First-principles data

Sc2WN4 (Fddd, orthorhombic) | r2SCAN | calculated electronic band gap 1.05 eV
K2CoF2Br2 (C2/m, monoclinic) | r2SCAN (remark: without LO-TO splitting) | maximum zone-center phonon frequency (no LO-TO splitting) 476 cm⁻¹
MgMnPt2 (Pmmm, orthorhombic), [110] axis strained uniaxially by +1.5% | r2SCAN | volume per atom 15.2 Å³ per atom
AgH4MoNO4 (I-4, tetragonal) | HSE06+D3 | calculated electronic band gap 4.52 eV
MgScCu3Ag (R3m, rhombohedral) | HSE12s | calculated electronic band gap 0.00 eV
Y2CuAgC (P4/mmm, tetragonal) | HSE06 | C33 183.1 GPa | C44 28.08 GPa | Hill-averaged Poisson ratio 0.311 | aggregate compressional wave velocity VP 4.803 km/s | polycrystalline shear wave velocity 2.517 km/s | elastic-constant Debye temperature TD 313.5 K
CsClF2 (R-3m, rhombohedral) | HSE06 | calculated minimum direct band gap 5.686 eV
KAuSe2 (P4/mbm, tetragonal), biaxially strained by -2% in the (100) plane | r2SCAN | lattice parameter c 3.620 angstrom | mass per unit volume 5.991 g/cm^3 | mean NN distance 2.718 angstrom | shortest center-to-vertex distance in the K coordination polyhedron 3.425 angstrom | longest K–neighbour distance in the first coordination sphere 3.958 angstrom | (100) out-of-plane strain 1.781 % [observed: unstrained KAuSe2 (P4/mbm): a = 7.699, c = 3.665 Å (diffraction)]
TaAl2 (Cmmm) | PBEsol (remark: without LO-TO splitting) | maximum zone-center phonon frequency (no LO-TO splitting) 363 cm⁻¹
LaFClI (R3m, rhombohedral) | rVV10 (remark: doubtful) | electron effective mass 3.86 mₑ
zirconium dialuminide (ZrAl2) (P6/mmm, hexagonal), uniaxial strain ∥ [1-100]: -4.5%, transverse dimensions constant | SCAN | density of states N(E) averaged over approximately EF ± 0.2 eV 0.341 states/eV per atom | mean Fermi velocity ⟨vF⟩ 6.952 10⁵ m/s | E(ε) − E(0) 28.98 meV per atom | uniaxial stress (tension positive) -12.06 GPa
BaMg2As2 (P-3m1, trigonal), at the lattice parameters of BaMg2P2 | PBEsol | calculated minimum direct band gap 1.574 eV
CsCl-type PdLi | HSE06 | density of states N(E) averaged over approximately EF ± 0.2 eV 0.189 states/eV per atom | mean Fermi velocity ⟨vF⟩ 11.40 10⁵ m/s
B3N2P (C222) | PBEsol | electron effective mass 0.35 mₑ
C15 LuIr2 | MS2 | density of states N(E) averaged over approximately EF ± 0.2 eV 0.674 states/eV per atom
Zn5Al2S8 (I-4m2, tetragonal) | HSE06 | calculated minimum direct band gap 3.581 eV
Cs2Bi2O5 (P1, triclinic), [100] axis strained uniaxially by -1.5% | MACE-MPA-0+D3(BJ) (machine-learned potential) | volume per atom 22.6 Å³ per atom
Ti5MoSi2 (P-4m2, tetragonal) | HSE06 | calculated electronic band gap 0.00 eV
CoPdNi2 (R3m, rhombohedral) | rMS-RPBEl (remark: doubtful: it includes the strain energy of another functional's geometry) | ΔEf 0.05 eV/atom
ordered Cs0.5Rb0.5SnF3 (Pm, monoclinic), at the lattice parameters of CsRbGe2F6 | PBEsol | mean NN distance 2.207 angstrom | mean Sn-site bond distance (CN = 3) 2.040 angstrom
ZrTiN2 (Pmma) | PBEsol | ΔEf -1.78 eV/atom
MgMoRh2 (Cmmm, orthorhombic) | SevenNet-l3i5 (machine-learned potential) | highest Gamma-point phonon wavenumber of the calculated cell 303.8 cm⁻¹
ThSi2-type yttrium disilicide (I41/amd, tetragonal), biaxially strained by +1.5% in the (001) plane | PBEsol | density of states N(E) averaged over approximately EF ± 0.2 eV 0.448 states/eV per atom | E(ε) − E(0) 2.079 meV per atom | avg. in-plane stress (+ = tension) 1.317 GPa
Li3PTe4 (I-43m) | r2SCAN | density of states N(E) averaged over approximately EF ± 0.2 eV 0.109 states/eV per atom